SiSn [R3m] (-1.5% [112̄0] uniaxial strain) was studied in MACE-MPA-0 (machine-learned potential), where its volume equals 27.3 Å³ per atom. Within HSE06@PBE, OsSnS [Pmn21] is found to have a calculated band gap of 0.94 eV. CdSiTe₂ [P6̄m2] (keeping the CdSiSe₂ lattice) was studied in r²SCAN+rVV10, where its calculated band gap equals 0.00 eV. Within GGA-PBEsol, WNb₄Si [P4/mcc] is found to have a volume of 17.2 Å³ per atom. Within PBE+U, Cr₄Ca₃SrO₁₂ [Pm] is found to have a volume of 11.1 Å³ per atom. Within GGA-PBE, a two-dimensional (2D) nanosheet of PbI₂ (strained +2% along both in-plane axes) is found to have a lowest optical phonon at the zone centre (negative if imaginary) of 48.64 cm⁻¹. Within PBEsol+D3(BJ), NaAu3Se2 [P-3m1] is found to have a formation energy of -0.11 eV per atom. Ti₂Hf₂N₃ [R3m] was studied in GGA-PBEsol, where its formation energy equals -1.68 eV per atom. Experimentally, CoO (Fm-3m) has a volume of 9.65 Å³/atom (diffraction). CoO [Cmc2₁] was studied in PET-OMat-S (machine-learned potential) (remark: doubtful), where its volume equals 12.3 Å³ per atom. Hf₂CN [R3̄m] was studied in vdW-DF2, where its volume equals 12.8 Å³ per atom. Within DFT-LDA, Fe3Pt2 [P4/mmm] is found to have a density of states within about 0.2 eV of the Fermi level of 1.272 states/eV per atom, a spin polarisation near the Fermi level of -20.21 % and a largest spin moment on one atom of 2.929 μB. Au₂In₂O₃S₃ [C2] (ε_biax = -1% in the (100) plane) was studied in GGA-PBEsol, where its volume equals 17.4 Å³ per atom. Within WC, Al₁₀WNb [P312] (ε_biax = +0.75% in the (0001) plane) (remark: doubtful) is found to have a density of states within about 0.4 eV of the Fermi level of 0.314 states/eV per atom. Within vdW-DF, Ga₂NAs [P3m1] is found to have a formation energy of -0.14 eV per atom. AgPdRb₂F₆ [I4/mmm] (-2% [001] uniaxial strain) was studied in PW91, where its density of states within about 0.2 eV of the Fermi level equals 0.397 states/eV per atom, its energy relative to the unstrained cell equals 1.417 meV/atom and its uniaxial stress, positive in tension equals -1.363 GPa. As measured, Mg0.5Zn0.5O (alloy) has a band gap of 4.5 eV (film). Within PBE0@PBE, ZnMgO₂ [C2/m] is found to have a calculated band gap of 4.82 eV. Within HSE, TiSi2O6 [C2] is found to have a calculated band gap of 6.04 eV. NiPd [P4mm] was studied in MACE-MPA-0 (machine-learned potential), where its volume equals 13.3 Å³ per atom. Within GGA-PBE, Sn₂NiCuAg₄ [Pm] (biaxially strained by +2.4% in the (100) plane, cell otherwise fixed) is found to have a mean distance to the nearest neighbour of 2.771 Å, a shortest distance from Ni to its first shell of neighbours of 2.678 Å and a longest distance from Ni to its first shell of neighbours of 3.321 Å. InCuBr₄ [P3m1] was studied in r²SCAN+D4 (remark: doubtful: it includes the strain energy of another functional's geometry), where its formation energy equals -0.70 eV per atom. As measured, GeSb4Te7 (P-3m1) has a formation enthalpy of -135.32 kJ/mol (layered tetradymite-like, 298 K, silver-saturated, extrapolated from 455-505 K, EMF of galvanic cells). Within optB88-vdW, hexagonal GeSb₄Te₇ is found to have a formation energy of -0.14 eV per atom. Within PBE+D4, Zn₃CdTe₄ [P3m1] (+1.5% strain along the [0001] axis, no transverse cell relaxation) is found to have a calculated band gap of 0.81 eV. Ni₇Co₂Fe₃ [Amm2] (+1% [001] uniaxial strain) was studied in MEAM (force field), where its energy relative to the unstrained cell equals 0.800 meV/atom and its uniaxial stress, positive in tension equals 2.267 GPa. TiZr₂HfO₈ [R3m] was studied in SevenNet-0 (machine-learned potential), where its volume equals 10.8 Å³ per atom.